Simulation summary

## Mn4Al3 [I4/mmm], no spin
r²SCAN results
volume: 11.8 Å³/atom

## Co3Sn7 [Im-3m, cubic]
r²SCAN results
volume: 19.3 Å³/atom

## HoNiAl2 [Cmcm, orthorhombic]
r²SCAN results
volume: 17.4 Å³/atom

## L21 Cu2ZrIn
r²SCAN results
volume: 16.3 Å³/atom
expt.: volume 16.15 Å³/atom (diffraction)